Computed values

Within HSE06, Sn3Ge3N8 (R-3m) is found to have a calculated energy gap of 2.11 eV.
Within CHGNet 0.3.0 (machine-learned potential), GaAlN2 (Pmc21) (-3% uniaxial strain along [010], other dimensions held) is found to have a strain energy per atom of 9.470 meV atom⁻¹ and a longitudinal stress in uniaxial tension (+) or compression (−) of -8.902 GPa.
zinc-blende BiGa was studied in rSCAN, where its density of states within about 0.2 eV of the Fermi energy equals 0.057 states/eV per atom.
ZrSiC2 (P3m1) was studied in PET-OMAD-S (machine-learned potential), where its E<sub>f</sub> equals -0.04 eV atom⁻¹.
An isolated sheet of SSeSnZn (uniaxial strain ε<sub>yy</sub> = +2%, y in-plane and ⊥ shortest lattice vector) was studied in PBEsol (remark: doubtful), where its E<sub>vac</sub> − E<sub>CBM</sub> equals 4.75 eV.
Within PBEsol, BaNi<sub>2</sub>P<sub>2</sub> (I4/mmm) ((001) in-plane biaxial strain of +2%, no out-of-plane cell relaxation) is found to have a density of states within about 0.2 eV of the Fermi energy of 0.726 states/eV per atom, a strain energy per atom of 8.060 meV atom⁻¹ and an average in-plane normal stress (+ tensile, − compressive) of 3.537 GPa.
HfO<sub>6</sub>Sr<sub>2</sub>Ta (P4/mmm) was studied in PBE, where its lowest zone-center optical phonon frequency (negative if imaginary) equals -123.7 cm^-1.
L10 CoNi (P4/mmm) was studied in PBEsol, where its lowest zone-center optical phonon frequency (negative if imaginary) equals 204.1 cm^-1.
Cr<sub>2</sub>CuGaSe<sub>6</sub> (R3) (ε_[0001] = +1%, uniaxial) was studied in PBEsol, where its lattice parameter a equals 6.344 angstrom, its unit-cell parameter c equals 16.71 angstrom, its volumetric mass density equals 6.084 g cm⁻³, its mean NN distance equals 2.408 angstrom, its shortest bond length from Cr to its first coordination sphere equals 2.425 angstrom and its maximum first-shell bond length around chromium equals 2.516 angstrom.
NbMoS3Se (P3m1) was studied in PBE+D3(BJ), where its cell volume per atom equals 18.5 Å3/atom.
ordered In<sub>0.75</sub>Al<sub>0.25</sub> (P4/mmm) was studied in PBEsol (remark: without LO-TO splitting), where its top zone-centre optical mode equals 192 cm^-1.
Within PBE, ordered GaAs<sub>0.5</sub>Sb<sub>0.5</sub> (P3m1) ((0001) in-plane biaxial strain of +1%) is found to have a lattice parameter a of 4.266 angstrom, a unit-cell parameter c of 6.938 angstrom, a volumetric mass density of 5.105 g cm⁻³, a mean NN distance of 2.559 angstrom, a shortest bond length from Ga to its first coordination sphere of 2.504 angstrom and a maximum first-shell bond length around gallium of 2.699 angstrom.
Within PBE, ordered Al<sub>0.5</sub>Ga<sub>1.5</sub>O<sub>3</sub> (Cm) is found to have a cell volume per atom of 10.7 Å3/atom.
Within r2SCAN, ScInV2O8 (P-3m1) is found to have a maximum atom-resolved spin moment of 0.000 μ_B.
Within PBEsol, ordered Sr<sub>0.5</sub>Ca<sub>0.5</sub>RuO<sub>3</sub> (P4/mmm) is found to have a density of states within about 0.2 eV of the Fermi energy of 1.050 states/eV per atom and a maximum atom-resolved spin moment of 0.000 μ_B.
Ni3Cu3Al2 (P-4m2) (-1.5% biaxial strain in the (110) plane) was studied in PBEsol, where its ε<sub>zz</sub> (z normal to the (110) plane) equals 1.337 %.
Within PBEsol, ordered ZnSe<sub>0.5</sub>Te<sub>0.5</sub> (Pm) ((001) in-plane biaxial strain of -2.25%, no out-of-plane cell relaxation) is found to have an electron effective mass of 0.10 m_0.
Within GW (G0W0 from PBE), ordered MgS<sub>0.5</sub>Te<sub>0.5</sub> (P4/mmm) (under 8 GPa pressure) is found to have a calculated energy gap of 2.05 eV.
CoNiCu2 (R-3m) was studied in EAM (force field), where its G<sub>Hill</sub> equals 68.00 GPa, its Young's modulus E in the Hill approximation equals 175.8 GPa, its single-crystal elastic constant C11 equals 260.1 GPa, its single-crystal elastic constant C12 equals 97.99 GPa, its single-crystal elastic constant C13 equals 72.32 GPa and its single-crystal elastic constant C33 equals 268.7 GPa.
Mg2CdPAs (P3m1) (+1.2% biaxial strain in the (0001) plane) was studied in PBE (remark: without LO-TO splitting), where its top zone-centre optical mode equals 275 cm^-1.
Within MS2, BVO4 (I-4) is found to have a hole conductivity effective mass (directional harmonic mean) of 2.520 m_0.
Fe<sub>2</sub>Mn<sub>2</sub>Ni<sub>3</sub>Pd (Pmmm) (ε_[010] = -0.75%, uniaxial) was studied in PBE, where its density of states within about 0.2 eV of the Fermi energy equals 1.079 states/eV per atom, its electron spin polarization in an energy window around E<sub>F</sub> equals -50.36 %, its maximum atom-resolved spin moment equals 3.371 μ_B, its strain energy per atom equals 0.222 meV atom⁻¹ and its longitudinal stress in uniaxial tension (+) or compression (−) equals -0.698 GPa.
Within PET-MAD-S 1.6 (machine-learned potential), CGe<sub>4</sub>Si<sub>3</sub>Sn<sub>2</sub> (R3m) is found to have an E<sub>f</sub> of 0.36 eV atom⁻¹.
ordered Sc<sub>0.6</sub>In<sub>0.2</sub>Ga<sub>0.2</sub>N (I4mm) (ε_[001] = +0.5%, uniaxial) was studied in PBEsol, where its mean transverse strain ε<sub>trans</sub> equals -0.128 %.
Within SevenNet-l3i5 (machine-learned potential), HfO<sub>9</sub>Sr<sub>3</sub>Zr<sub>2</sub> (Cmmm) is found to have a lowest zone-center optical phonon frequency (negative if imaginary) of -107.7 cm^-1.
Mg<sub>4</sub>N<sub>4</sub>Os (P-43m) was studied in PBEsol (remark: doubtful), where its maximum atom-resolved spin moment equals 0.966 μ_B.
Within MACE-MPA-0 (machine-learned potential), Al<sub>4</sub>CoPtRh<sub>2</sub> (P4/mmm) is found to have an E<sub>f</sub> of -0.92 eV atom⁻¹.
CoNiSi4 (R-3m) (+1.5% uniaxial strain along [0001]) was studied in PBEsol, where its mean transverse strain ε<sub>trans</sub> equals -0.337 %.
ordered In<sub>0.8</sub>Al<sub>0.2</sub>As (R3m) (strained +1.5% in shear between [0001] and [1-100]) was studied in PET-OMAD-S+D3(BJ) (machine-learned potential), where its strain energy per atom equals 0.433 meV atom⁻¹ and its τ<sub>shear</sub> equals 0.343 GPa.
ordered Hf<sub>0.5</sub>Ti<sub>1.5</sub>N (Amm2) (ε_[010] = +0.5%, uniaxial) was studied in RPBE, where its density of states within about 0.2 eV of the Fermi energy equals 0.504 states/eV per atom, its strain energy per atom equals 0.340 meV atom⁻¹ and its longitudinal stress in uniaxial tension (+) or compression (−) equals 1.533 GPa.
Within LDA, Al<sub>2</sub>As<sub>3</sub>Ga (I-4m2) ((110) in-plane biaxial strain of +1%) (remark: without LO-TO splitting) is found to have a top zone-centre optical mode of 387 cm^-1.
As measured, CKNS (Pbcm) has a volume of 20.93 Å³/atom (diffraction). CKNS (Pbcm) was studied in PBEsol, where its cell volume per atom equals 20.5 Å3/atom.